Mg₅ZnSn₆Sb₁₂ (space group P1); HSE06; calculated bandgap: 0.87 eV
Ca₂Hf₃O₈ (space group C2/m); r2SCAN0; calculated bandgap: 7.00 eV
MgCd₃Ge₂Te₃Se₃ (space group R3m); DD-RSH-CAM with spin-orbit coupling; calculated bandgap: 1.25 eV
ErMg₂S₃ (space group P3̄m1); r²SCAN (remark: 4f levels left out); calculated bandgap: 0.00 eV
CdZn3Sb8 (space group C2); HSE06; calculated bandgap: 1.17 eV
FeScAl(PO₄)₃ (space group R3c); r2SCAN+U; calculated bandgap: 3.10 eV
Mg2Ti3N5 (space group R-3m); r²SCAN; calculated bandgap: 0.00 eV
CeTh₇O₁₆ (space group Fm3̄m); HSE06; calculated bandgap: 3.74 eV
TeSe₂ (space group R3̄m); HSE06+D3; calculated bandgap: 0.35 eV
HgIn₂Se₄ (mercury indium selenide) (space group P4̄2m); DD-RSH-CAM with spin-orbit coupling; calculated bandgap: 1.69 eV [lab value: HgIn2Se4 (I-4): band gap = 1.45 eV]
PbTh₇O₁₆ (space group Fm3̄m); HSE06; calculated bandgap: 2.42 eV
YNb₃O₆ (space group P6₃22); HSE06; calculated bandgap: 2.20 eV
SrO2 (space group Pna21); rev-vdW-DF2; calculated bandgap: 3.26 eV
CeHf₂GeO₈ (space group I4̄2m); HSE06; calculated bandgap: 3.63 eV
Be₂PtS₃ (space group P4̄m2); HSE06; calculated bandgap: 2.07 eV
Co₂O₃ (cobaltic oxide) (space group Pbcn); HSE06; calculated bandgap: 3.58 eV [lab value: Co2O3 (phase not stated): band gap = 1.8 eV (approximate value)]
cotunnite hafnia (space group Pnma); DD-RSH-CAM with spin-orbit coupling; calculated bandgap: 5.60 eV [lab value: HfO2 (phase not stated): band gap = 5.8 eV (approximate)]
LiGdSiO₄ (space group I4̄); HSE06; calculated bandgap: 6.39 eV
MgCo₂O₄ (magnesium cobaltite) (space group P2/m); HSE06; calculated bandgap: 3.24 eV
Cu₆Cr₃RhMo₄O₂₄ (space group R3̄); HSE06; calculated bandgap: 1.71 eV
CaIn₃N₄ (space group P4̄3m); r2SCAN+rVV10; calculated bandgap: 0.00 eV
Sc3TaS7 (space group R-3); HSE06; calculated bandgap: 1.13 eV
OsBeGe (space group I4mm); HSE06; calculated bandgap: 0.96 eV
Mg2SnSiN4 (space group I-42m); HSE06; calculated bandgap: 2.67 eV